Computed values

crystal  space group  system  lab value  method  average volume per atom [Å³ per atom]
Ag4I3Br  I-42m  -  -  GFN1-xTB (tight binding)  34.9
Hf₃VSi₂  Cmmm  -  -  GGA-PBEsol  16.8
LuSc₄  I4/mmm  -  -  HSE06  26.5
Sc₂InAl₂N₅  R-3m  -  -  GGA-PBEsol  10.3
LiCaIrH₆  F-43m  -  -  LDA  8.9
InSbSe₃  Cmc2₁  -  -  rVV10  27.9
Li₄BaP₂  R-3m  -  -  GGA-PBEsol  18.6
Li₃TaS₄  P-43m  -  -  PET-OMat-S (machine-learned potential)  28.3
1T-hafnium diselenide  -  -1.5% uniaxial deformation along [11-20]  -  rev-vdW-DF2  24.6
indium monotelluride  R3m  -  InTe (Fm-3m): volume 29.22 Å³/atom (diffraction)  r2SCAN+D4  36.3
Nb₅VAl₂  I4/mmm  -  -  PET-OMat-S (machine-learned potential)  17.1
Ta₄Rh₃Au₅  Cm  -  -  HSE06  16.4
ordered Nb₀.₅Ta₀.₅W₂  Cmmm  -  -  optB86b-vdW  16.5
ZrGe₂O₆  Cm  -  -  GGA-PBEsol  10.9
Ag₆TeS₆  R-3m  -  -  HISS  21.3
ZrV₄W  F-43m  -  -  r²SCAN  15.2
cubic rubidium hexaiodotellurate  -  -  -  r²SCAN  45.3
Ti₂ZnN  P6₃/mmc  -  -  r2SCAN+rVV10  12.9
RhAgCu₂  Fm-3m  -  -  GGA-PBEsol  13.2
HfTaNbC₂  C2  -  -  HSE06  13.7
MoPt₈  I4/mmm  -  -  r2SCAN+SOC  15.2
Tl₃H₂F  I4/mmm  -  -  SevenNet-0 (machine-learned potential)  23.8
Zn2SiO4  I-42d  at 9 GPa  Zn2SiO4 (R-3) at ambient pressure: volume 12.46 Å³/atom (diffraction)  PET-OMAD-S (machine-learned potential)  10.7
Ca₄BiTe₂Br  I4/mmm  -  -  HSE06  32.4